Simulation summary

Crystal  Symmetry  experimental value  Theory  Result
C₁₂H₁₂BIN₈Pb  P1̄, #2  -  r2SCAN+rVV10  electrons per atom (filled shells, Pb 6s) 1.9; band centre from the valence band top (filled shells, Pb 6s) -5.99 eV; electrons per atom (filled shells, Pb 6p) 1.3; band centre from the valence band top (filled shells, Pb 6p) -2.95 eV; electrons per atom (filled shells, B 2p) 1.5; band centre from the valence band top (filled shells, B 2p) -7.29 eV
FeCo  Fd3̄m, #227  FeCo (Pm-3m): volume 11.66 Å³/atom (diffraction)  DFT (r2SCAN)  volume 11.3 Å³ per atom
Te₇O₆F₃₀  P1̄, #2  -  r2SCAN+rVV10  nearest neighbours (Te–F) 1.84 Å; nearest neighbours (Te–O) 1.90 Å
RbPuS₄  P4/nbm, #125  -  r2SCAN shifted to the HSE06 gap  refractive index at 589 nm (across c) 3.08; refractive index at 589 nm (along c) 2.12
K₃TlU₂Te₆  C2/m, #12  -  r2SCAN+rVV10  volume 37.2 Å³ per atom
Zr₅Ru₄Ag  P4/mmm, #123  -  DFT (r2SCAN)  unscreened plasma energy of free electrons 3.86 eV; least unscreened plasma energy over polarisations 2.41 eV; lowest plasmon 12.20 eV; sunlight absorbed by an opaque piece 43 %; daylight through a 10 nm film 24 %; width of hyperbolic range 0.00 eV
Sr₃HgBr₈  R3̄m, #166  -  r2SCAN+rVV10  energy above hull 72 meV/atom; cohesive energy 3.42 eV/atom; density 4.41 g/cm³; formation energy with spin-orbit coupling -1.876 eV/atom
V₂CrAl  P4/mmm, #123  -  DFT (r2SCAN)  states at the Fermi level per eV per atom of its element (V 3d) 0.66; states at the Fermi level per eV per atom of its element (Cr 3d) 0.23; states at the Fermi level per eV per atom of its element (Al 3p) 0.040
TiTaMnRh  P4mm, #99  -  DFT (r2SCAN)  interband ε2 (3 eV) 25; interband ε2 (5 eV) 18
Cr₄O₂SeS  Pm, #6  -  DFT (r2SCAN)  field gradient Vzz (Se) -5.95 ×10²¹ V/m²; field gradient's asymmetry (Se) 0.59; field gradient Vzz (S) -1.92 ×10²¹ V/m²; field gradient's asymmetry (S) 0.45; quadrupole coupling size (S) 3.22 MHz; highest NQR line (S) 1.66 MHz
NiCrO₄  C2/m, #12  -  r2SCAN+U  electrons per atom (filled shells, Ni 3d) 8.1; band centre from the valence band top (filled shells, Ni 3d) -2.64 eV; electrons per atom (filled shells, Cr 3d) 3.9; band centre from the valence band top (filled shells, Cr 3d) -4.11 eV; electrons per atom (filled shells, O 2p) 4.8; band centre from the valence band top (filled shells, O 2p) -2.87 eV
Ag₂Al₂GeO₆  C2/m, #12  -  DFT (r2SCAN)  electron effective mass 0.54 electron masses